Simulation summary

Task: estimate the DFT-r2SCAN result for SnHf₃O₈ (P1, #1) (remark: without LO-TO splitting).
Answer: top optical phonon 770 cm-1

Q: What does the Wannier-Mott model (on r²SCAN's masses and permittivity) give for ZnAg₂SiTe₄ (I4̄, #82) (remark: by the Wannier-Mott model)?
A: The calculated binding energy of the exciton that the optical gap counts is 0.01 eV.

Task: estimate the HSE06+D3 result for Mg₃TeO₆ (R3̄, #148).
Answer: calculated least direct gap 5.68 eV, calculated band gap with spin-orbit coupling 5.45 eV, density 4.61 g/cm³ and energy above competing phases -45 meV/atom
In experiments on Mg3TeO6 (R-3), the density is 4.45 g/cm³ (single crystal, X-ray density, X-ray diffraction).

Task: estimate the r²SCAN+rVV10 result for GaMg₂SbN₄ (Pc, #7).
Answer: calculated band gap 2.1 eV

Q: What does r²SCAN+rVV10 give for CdI2-type TiTe₂?
A: The density is 6.11 g/cm³, the cohesive energy is 4.11 eV/atom and the states at Fermi level is 0.41 per eV per atom.
In the lab, it shows a density of 6.26 g/cm³ (CdI2 type, X-ray diffraction) and a cohesive energy of 3.84 eV per atom (heats of formation).

Task: estimate the DFT-HSE06 result for Ba3Sn2O7 (I4/mmm).
Answer: complexity factor of the electrons in HSE06 1, electron mass in HSE06, in the lightest direction 0.32 mₑ, electron mass in HSE06, in the heaviest direction 0.59 mₑ, least vertical distance from the electrons' band to the next, near its edge, in HSE06 1.83 eV, assured complexity factor of the electrons in HSE06 1 and assured density-of-states mass of the electrons in HSE06 0.38 mₑ

Task: estimate the an optimally tuned hybrid with spin-orbit coupling result for K₃GeTe₃ (C2/c, #15).
Answer: calculated band gap 2.5 eV

Task: estimate the DFT-r2SCAN result for Ti₂N (Cmcm, #63).
Answer: bulk modulus 173 GPa

Q: What does a hybrid's calculation of manganese's light (HSE06 ΔSCF on r²SCAN+U's structure, scaled to measurement) give for ZrCa₂Si₄O₁₂ (P2₁/m, #11)?
A: The energy of Mn²⁺'s emission is 2.145 eV.

Q: What does DFT-r2SCAN give for TbAsTe (Pnma)?
A: The density is 7.80 g/cm³, the energy above competing phases is 36 meV/atom and the states at Fermi level is 0.17 per eV per atom.

Q: What does r²SCAN+rVV10 give for Be₂ZnS₃ (Fdd2, #43)?
A: The density is 3.13 g/cm³, the energy above competing phases is 17 meV/atom and the cohesive energy is 4.25 eV/atom.

Q: What does r²SCAN+rVV10 give for BiPd2Te2 (P63/mmc)?
A: The shear modulus is 22 GPa and the Young's modulus is 58 GPa.